| Crystal | Symmetry | System | experiment | Method | Result |
|---|---|---|---|---|---|
| TiC2 | P6/mmm | on the lattice of TiB2 | - | DFT (PBEsol) | density of states within about 0.2 eV of the Fermi energy 0.405 states/eV per atom; mean Fermi speed 6.565 10⁵ m/s |
| SnPdMgAg | #216 | at the lattice parameters of LiMgPdSn | - | DFT (PBEsol) | density of states within about 0.2 eV of the Fermi energy 0.244 states/eV per atom; mean Fermi speed 11.33 10⁵ m/s |
| alpha-Zr | P63/mmc | +2.4% uniaxial strain along [11-20] | - | r2SCAN meta-GGA | density of states within about 0.2 eV of the Fermi energy 0.867 states/eV per atom; direction-averaged ωp 4.079 eV; orientation-averaged ρλ product 14.22 10⁻¹⁶ Ω m²; E(ε) − E(0) 4.072 meV per atom; σ (uniaxial, tension positive) 2.304 GPa |
| AlB2-type MgB2 | P6/mmm | - | plasma energy 6.3 eV (roughly, along c, from the spectral weight below 1.7 eV, at room temperature, by ellipsometry and reflectivity, on a single crystal), plasma energy 6.3 eV (in the basal plane, 295 K, ellipsometry and reflectivity) | DFT (PBEsol) | density of states within about 0.2 eV of the Fermi energy 0.233 states/eV per atom; mean Fermi speed 8.447 10⁵ m/s; direction-averaged ωp 7.125 eV; in-plane Drude plasma frequency 7.239 eV; ħω_p,c 6.892 eV; orientation-averaged ρλ product 8.962 10⁻¹⁶ Ω m² |
| hcp osmium | - | biaxially strained by +1.6% in the (0001) plane | - | r2SCAN meta-GGA | density of states within about 0.2 eV of the Fermi energy 0.585 states/eV per atom; mean Fermi speed 7.985 10⁵ m/s; E(ε) − E(0) 19.03 meV per atom; average in-plane stress (σxx + σyy)/2 (tensile > 0) 13.07 GPa |
| Heusler InNi2Zr | - | - | - | DFT-LDA | density of states within about 0.2 eV of the Fermi energy 0.780 states/eV per atom; mean Fermi speed 3.342 10⁵ m/s |
| β-elemental tin | #141 | biaxially strained by +2.4% in the (001) plane | - | PBE+D3(BJ) | density of states within about 0.2 eV of the Fermi energy 0.492 states/eV per atom; mean Fermi speed 12.83 10⁵ m/s; direction-averaged ωp 9.142 eV; in-plane Drude plasma frequency 9.431 eV; ħω_p,c 8.534 eV; orientation-averaged ρλ product 8.118 10⁻¹⁶ Ω m² |
| IrScSi3 | #107 | - | - | AM05 | density of states within about 0.2 eV of the Fermi energy 0.316 states/eV per atom |